DFT results

At the r2SCAN meta-GGA level, La2BiAs (P4/mmm) (at 1 GPa) shows a change in volume of -1.639 %.
At the rev-vdW-DF2 level, HfPtS3Te (P3m1) shows a volume of 22.7 Å³ per atom.
At the r²SCAN+rVV10 level, La2Ag3Au (Pmm2) shows a volume of 24.0 Å³ per atom.
According to r2SCAN meta-GGA, MoWMg2 (P4mm) has a volume of 18.3 Å³ per atom.
According to PET-MAD-S 1.6 (machine-learned potential), HgCdSe2 (P4/mmm) (P = 1.5 GPa) has a volume of 23.0 Å³ per atom.
At the DFT-LDA level, PdNbNO (P4/nmm) (constrained to the NbNiNO lattice) shows a density of states within about 0.2 eV of the Fermi level of 0.369 states/eV per atom.
According to DFT-LDA, IrRh3Pt12 (Imm2) has a density of states within about 0.4 eV of the Fermi level of 1.642 states/eV per atom.
At the DFT (PBEsol) level, Zn4Pb4Se2Te3S3 (Pm) (remark: doubtful: the cells may differ in a second way, such as a distortion that only some of them made, so their differences needn't come from the stated change) shows a calculated band gap of 0.20 eV.
At the r²SCAN+D3(BJ) level, Ga2SeS (P-3m1) shows a volume of 23.0 Å³ per atom.
At the PET-OMat-S (machine-learned potential) level, TlCs2Cl5 (I4mm) (remark: without LO-TO splitting) shows a highest zone-center phonon of 261 cm⁻¹.
At the DFT-LDA level, Ga3Pu (Pm-3m) shows a volume of 17.8 Å³ per atom.
At the DFT (PBEsol) level, IrLaH6 (R-3m) (constrained to the LaCrH6 lattice) shows a mean distance to the nearest neighbour of 1.773 Å and a mean distance from the Ir site to its 6 nearest neighbours of 1.663 Å.
According to MACE-MPA-0 (machine-learned potential), GaVMgO4 (Imma) has a volume of 10.8 Å³ per atom.
At the r2SCAN meta-GGA level, InPt9TiHf (I4/mmm) (P = 8 GPa) shows a change in volume of -3.026 %.
At the HSE06 hybrid DFT level, Mg2SbAs3 (Cmc2_1) (P = 0.5 GPa) shows a calculated band gap of 1.18 eV.
At the r2SCAN meta-GGA level, cubic ReK2Cl6 (uniaxial strain ∥ [001]: +3%, transverse dimensions constant) (remark: not the ground state) shows a calculated band gap of 1.69 eV.
At the rVV10 level, C5H4N2O3S2 (P-1) (P = 0.5 GPa) shows a volume of 10.6 Å³ per atom. In experiments on C5H4N2O3S2 (P-1) at ambient pressure, the volume is 11.38 Å³/atom (293 K, diffraction).
At the PET-OMat-S (machine-learned potential) level, Al5Co4Ir (P4/mmm) shows a formation energy of -0.67 eV per atom.
At the DFT (PBEsol) level, Al4Cu3Ru (Cmmm) shows a calculated band gap of 0.00 eV.
According to r2SCAN meta-GGA, In7As5Sb2 (R3m) has a lattice constant a of 4.413 Å, a lattice constant c of 75.71 Å, a density of 5.549 g/cm³ and a mean distance to the nearest neighbour of 2.676 Å.
At the mBJ level, AlCaF5 (Immm) (constrained to the CaCoF5 lattice) shows a calculated band gap of 9.64 eV.
At the r2SCAN meta-GGA level, Hf6C (P-31m) shows a density of states within about 0.2 eV of the Fermi level of 0.580 states/eV per atom.
At the HSE06+D3(BJ) level, S8O (Pca2_1) (P = 8 GPa) shows a calculated band gap of 2.73 eV.
According to r2SCAN meta-GGA, FeScSrBaO6 (F-43m) (remark: not the ground state) has an electron effective mass of 0.93 electron masses.
According to DFT (PBEsol), SnInCsF6 (P312) has a volume of 22.9 Å³ per atom.
At the DFT (PBEsol) level, W4Ru3Ir (Fmm2) shows a volume of 14.6 Å³ per atom.
According to HSE06 hybrid DFT, RuPd3Pt2Si3 (Amm2) has a calculated band gap of 0.00 eV.
According to r2SCAN meta-GGA, ZnCoTiSc (P4mm) (constrained to the ScZrCoZn lattice) has a mean distance to the nearest neighbour of 2.742 Å and a mean distance from the Ti site to its 13 nearest neighbours of 2.905 Å.
At the r2SCAN meta-GGA level, Zr4NO (I4_1md) ([001] axis strained uniaxially by -1%) shows a calculated band gap of 0.00 eV.
According to r2SCAN meta-GGA, Ba3NiRu2Ir3As6 (F222) (+2.4% biaxial strain in the (100) plane, other dimensions held) has a calculated band gap of 0.00 eV.
At the PBEsol+D3 level, Al2Se3S2 (Cm) (constrained to the Ga2Se3S2 lattice) shows an electron effective mass of 0.59 electron masses.
According to PET-OMat-S (machine-learned potential), Sn3P4 (P-43m) has a formation energy of 0.05 eV per atom.